First-principles data

At the r²SCAN level, the (111) surface of Ba2Ga3Sn (Fmmm) shows a γ_surf of 0.64 J/m².
According to r2SCAN, of the electrons alone, at long wavelengths, monoclinic CuScAs2O7 (C2, monoclinic) has a birefringence of 0.237 and an optical refractive index of 2.051.
At the vdW-DF-cx level, tetragonal Ag2WS4 (I-42m, tetragonal) shows a ΔH_f of -0.27 eV/atom.
According to r²SCAN, ZnSiAsP (Cc) has a calculated density of 4.11 g/cm³, an E_compound − E_competing phases of 4 meV atom⁻¹ and a crystal binding energy relative to isolated atoms of 3.44 eV/atom.
According to r²SCAN, the (2 0 3) surface of orthorhombic In2VO5 (Pnma, orthorhombic) has a γ_surf of 0.94 J/m².
At the phonons at Γ and the response to a field (r2SCAN) level, monoclinic CdGeO3 (C2/c, monoclinic) shows an AMSET input static dielectric constant ε_0 of 9.6 and an effective polar-mode energy E_po of 49 meV.
According to r²SCAN, hexagonal Ba3As2P (P-62m, hexagonal) has a phonon thermal conductivity κ_ph in the direction where it is highest, from the Boltzmann equation with r2SCAN at 300 K of 2.42 W/m-K.
At the anisotropic Eliashberg theory in PBEsol level, orthorhombic Y2RhSi (Amm2, orthorhombic) shows a T_c (aniso. Eliashberg) of 1.0 K.
At the Ziman's formula (on r2SCAN's electron-phonon coupling, with PBEsol's spin-orbit correction) level, cubic SrIrP (P213, cubic) shows a d ln ρ_e-ph/dT at T = 300 K (r2SCAN, SOC-corrected where applicable) of 0.381 % per K.
At the HSE06 level, monoclinic Nd2O2(O2) (C2/m, monoclinic) (remark: 4f levels left out) shows a calculated smallest direct gap of 5.49 eV.
According to HSE06, rhombohedral CaMnTe2 (R-3m, rhombohedral) has a calculated smallest direct gap of 2.40 eV.
At the r2SCAN+U with the gap of HSE06, with independent particles level, orthorhombic CuMnPO4 (Cmcm, orthorhombic) shows a film k at 248 nm of 0.14 and a film refractive index at 248 nm of 2.06.
At the r²SCAN level, tetragonal Ag2CdSiS4 (I-4, tetragonal) shows a cell volume per atom of 22.3 A^3/atom.
According to r2SCAN+U, triclinic Li3Ti2V3O10 (P-1, triclinic) has a ΔH_f of -2.72 eV/atom.
According to optB86b-vdW, PbCl2-type ThS2 (Pnma, orthorhombic) has a cell volume per atom of 22.2 A^3/atom. Experiment gives it a volume of 22.25 Å³/atom (diffraction).
According to r2SCAN+rVV10, monoclinic NaInGeSe4 (P21/c, monoclinic) has a magnetic moment of 0.00 Bohr magnetons per atom.